BEEF-vdW predicts that LuWO<sub>4</sub> (P2/c, no. 13) (P = 10 GPa) has a V/N of 12 Å³ per atom.
HSE06 hybrid DFT gives In4SbP3 (Cm) a calculated smallest direct gap of 0.486 eV.
optB86b-vdW predicts that TaRe<sub>3</sub> (P4/nmm, no. 129) has a V/N of 16 Å³ per atom.
AM05 predicts that MgLa<sub>2</sub>InN (P4/mmm, no. 123) (remark: without LO-TO splitting) has a top zone-centre optical mode of 372 1/cm.
r2SCAN meta-GGA gives Sc<sub>2</sub>CS (R3m, no. 160) (-1% (0001) biaxial strain) a V/N of 15 Å³ per atom.
MS1 gives Sm2ZnAl (Cmmm) a maximum local spin moment of 5.446 μB.
HSE06 hybrid DFT predicts that Ba<sub>4</sub>Hg<sub>2</sub>BiAsSb<sub>2</sub> (Pm, no. 6) has a θ<sub>D</sub>^el of 135.0 K.
MACE-MPA-0 (machine-learned potential) predicts that Ba2IrZnN (P4/mmm) has a minimum optical phonon frequency ω<sub>min</sub> at the Γ point (imaginary modes negative) of 18.89 1/cm.
HSE06 hybrid DFT predicts that MgZnSSe (R3m, no. 160) (+3% (10-10) biaxial strain, out-of-plane dimension fixed) has a calculated energy band gap of 2.4 eV.
PET-MAD-S 1.6 (machine-learned potential) gives NbMoRhAl (P4mm, no. 99) a V/N of 15 Å³ per atom.
PET-OMAD-S (machine-learned potential) predicts that Ti3Ru2Ir (P4/mmm) has a compression modulus of 212 GPa.
LC-ωPBE predicts that chalcopyrite zinc germanium diarsenide has a calculated energy band gap of 5.8 eV. When it is measured, the band gap is 1.15 eV.
PET-OMAD-S (machine-learned potential) gives Ta<sub>3</sub>Ru (Pm-3n, no. 223) a G<sub>VRH</sub> of 102.1 GPa, a Hill-averaged Young's modulus of 265.6 GPa, an elastic stiffness coefficient c<sub>11</sub> of 409.7 GPa, an elastic stiffness coefficient c<sub>12</sub> of 127.3 GPa, an elastic stiffness coefficient c<sub>44</sub> of 82.06 GPa and a Poisson's ratio (Hill) of 0.300.
MN12-L gives W<sub>4</sub>Se<sub>3</sub>S<sub>3</sub>Te<sub>2</sub> (P1, no. 1) a calculated energy band gap of 0.9 eV.
AM05 predicts that AgCuZnPbTe<sub>4</sub> (I-4, no. 82) (remark: doubtful: it includes the strain energy of another functional's geometry) has a formation energy from the elements of -0.1 eV/atom.
DFT-LDA predicts that LaS<sub>2</sub> (lanthanum disulphide) (C2/m, no. 12) (remark: without LO-TO splitting) has a top zone-centre optical mode of 423 1/cm.
DFT (PBEsol) predicts that K<sub>2</sub>CdSnS<sub>4</sub> (I-4, no. 82) (P = 1 GPa) has a minimum optical phonon frequency ω<sub>min</sub> at the Γ point (imaginary modes negative) of 55.77 1/cm, an orientationally averaged electronic relative permittivity ε<sub>r</sub>,∞ of 4.835, a n<sub>∞</sub> (orientational average) of 2.199 and an optical birefringence (extraordinary minus ordinary) of -0.115.
HSE06 hybrid DFT predicts that Zn<sub>4</sub>S<sub>3</sub>Te (R3m, no. 160) (ε_[0001] = -3%, uniaxial) has a calculated energy band gap of 1.4 eV.
DFT (PBEsol) predicts that Y<sub>10</sub>PN (P2/m, no. 10) (+3% (001) biaxial strain, out-of-plane dimension fixed) has a near-Fermi-level density of states (DOS, window half-width ≈ 0.4 eV) of 1.317 states/eV per atom, an E(ε) − E(0) of 19.29 meV atom⁻¹ and an average in-plane normal stress (+ tensile, − compressive) of 3.485 GPa.
mBJ predicts that ZrGeO<sub>4</sub> (zirconium orthogermanate) (Cmmm, no. 65) has a m<sub>h</sub>* (harmonic average over directions) of 2.125 m₀.
DFT (PBEsol) predicts that TaCoCu<sub>4</sub> (F-43m, no. 216) (cell parameters taken from TaIrCu<sub>4</sub>) has a near-Fermi-level density of states (DOS, window half-width ≈ 0.2 eV) of 0.429 states/eV per atom and a maximum local spin moment of 0.272 μB.
TM predicts that B19 WIr (+0.8% (001) biaxial strain) has a V/N of 15 Å³ per atom. When unstrained WIr (Pmma) is measured, the volume is 14.78 Å³/atom (diffraction).
MACE-MPA-0 (machine-learned potential) predicts that ZrNi2Sn (P63/mmc) has an elastic stiffness coefficient c<sub>44</sub> of 71.41 GPa, a Poisson's ratio (Hill) of 0.295, a longitudinal wave speed c<sub>L</sub> in a polycrystal of 5.592 km s⁻¹, an isotropic aggregate V<sub>S</sub> of 3.018 km s⁻¹ and a θ<sub>D</sub>^el of 397.5 K. In the lab, ZrNi2Sn (Fm-3m) shows a Debye temperature of 318 K (calorimetric, low-temperature specific heat).
PET-OMat-S (machine-learned potential) gives PbGeSi4 (Cm) a V/N of 24 Å³ per atom.
DFT (PBEsol) predicts that KLiSe (P4/nmm, no. 129) (P = 1.5 GPa) has a (V − V<sub>0</sub>)/V<sub>0</sub> of -4.954 %.
r2SCAN meta-GGA gives BaInGa<sub>3</sub> (I-4m2, no. 119) a formation energy from the elements of -0.5 eV/atom.
DFT-LDA gives ZnAg<sub>3</sub>Zr<sub>4</sub>Bi<sub>4</sub> (I4mm, no. 107) a near-Fermi-level density of states (DOS, window half-width ≈ 0.4 eV) of 0.787 states/eV per atom.
DFT (PBEsol) predicts that Ti2Si3C5 (P3m1) (remark: doubtful) has a m<sub>h</sub>* (harmonic average over directions) of 0.874 m₀.
DFT (PBEsol) gives Ba<sub>2</sub>N<sub>2</sub>Br (C2/c, no. 15) a formation energy from the elements of -1.3 eV/atom.
DFT (PBEsol) gives CoCuSn<sub>4</sub> (P4/mmm, no. 123) a minimum optical phonon frequency ω<sub>min</sub> at the Γ point (imaginary modes negative) of 64.23 1/cm.
DFT-LDA gives Y<sub>3</sub>GeTeSe (C2, no. 5) a near-Fermi-level density of states (DOS, window half-width ≈ 0.4 eV) of 0.331 states/eV per atom.
TASK gives Sc<sub>3</sub>InY<sub>2</sub>N<sub>6</sub> (P3m1, no. 156) a calculated energy band gap of 1.3 eV.